Q: What does Stillinger-Weber (force field) give for Hg2SeTe (Pmc21)?
A: The volume is 31 Å³ per atom.

Q: What does PET-MAD-S 1.6 (machine-learned potential) give for Sn3Ge5 (P-43m)?
A: The volume is 28 Å³ per atom.

Task: estimate the r2SCAN result for CdHgS2 (Pmn21).
Answer: volume 26 Å³ per atom

Q: What does PET-MAD-S 1.6+D3(BJ) (machine-learned potential) give for AlGa3N4 (Cm)?
A: The volume is 11 Å³ per atom.

Task: estimate the MACE-MPA-0+D3(BJ) (machine-learned potential) result for VP2O7 (P21).
Answer: volume 13 Å³ per atom
As measured, VP2O7 (P21) has a volume of 12.38 Å³/atom (diffraction).

Q: What does LDA give for hexagonal Gd2O3 (P-3m1)?
A: The volume is 13 Å³ per atom.
Measurements on Gd2O3 (Ia-3) find a volume of 15.70 Å³/atom (diffraction).

Q: What does PBEsol give for Li (Im-3m)?
A: The volume is 20 Å³ per atom.
When Li (Im-3m) is measured, the volume is 21.63 Å³/atom (293 K, diffraction).

Q: What does PBE give for Sr3CaSc2Ru2O12 (R3)?
A: The volume is 13 Å³ per atom.

Q: What does r2SCAN give for A-La2O3?
A: The volume is 16 Å³ per atom.
Measurements on La2O3 (Ia-3) find a volume of 18.62 Å³/atom (diffraction).

Q: What does PBEsol give for GeO2 (P63/mmc)?
A: The volume is 21 Å³ per atom.
In experiments on GeO2 (P42/mnm), the volume is 9.22 Å³/atom (diffraction).

Q: What does PBEsol give for Zn4Te2SeS (P-42m)?
A: The volume is 24 Å³ per atom.

Q: What does PBEsol give for TiIrSi2 (Pmc21)?
A: The volume is 14 Å³ per atom.

Q: What does AM05 give for AlInB2O6 (R-3)?
A: The volume is 9 Å³ per atom.

Q: What does EAM (force field) give for NiFe (P-6m2)?
A: The volume is 11 Å³ per atom.
Measurements on NiFe (P4/mmm) find a volume of 11.49 Å³/atom (diffraction).

Task: estimate the MACE-MPA-0 (machine-learned potential) result for SrPbHf2O6 (I-42m).
Answer: volume 14 Å³ per atom

Q: What does PBE+D3(BJ) give for AlScO3 (P3m1)?
A: The volume is 11 Å³ per atom.
As measured, AlScO3 (Pnma) has a volume of 9.30 Å³/atom (293 K, diffraction).

Q: What does PET-OMat-S (machine-learned potential) give for TlBiTe2 (R-3m)?
A: The volume is 37 Å³ per atom.

Task: estimate the PET-OMat-S (machine-learned potential) result for La2Pt3AuSi4 (Amm2).
Answer: volume 19 Å³ per atom

Task: estimate the revPBE result for CoIrGa6 (Pmn21).
Answer: volume 18 Å³ per atom

Q: What does PBEsol give for Cr3MnGaAl (P4mm)?
A: The volume is 12 Å³ per atom.

Q: What does SCC-DFTB (tight binding) give for Ag (Fm-3m)?
A: The volume is 19 Å³ per atom.
In the lab, Ag (Fm-3m) shows a volume of 17.06 Å³/atom (diffraction).

Task: estimate the r2SCAN result for Ga3InN4 (Cm).
Answer: volume 12 Å³ per atom

Task: estimate the PET-OMat-S (machine-learned potential) result for GaAl3Sb2As2 (Amm2).
Answer: volume 27 Å³ per atom

Q: What does MACE-MPA-0 (machine-learned potential) give for ferroelectric LiNbO3 (R3c)?
A: The volume is 11 Å³ per atom.
Experiment gives LiNbO3 (R3c) a volume of 10.61 Å³/atom (293 K, diffraction).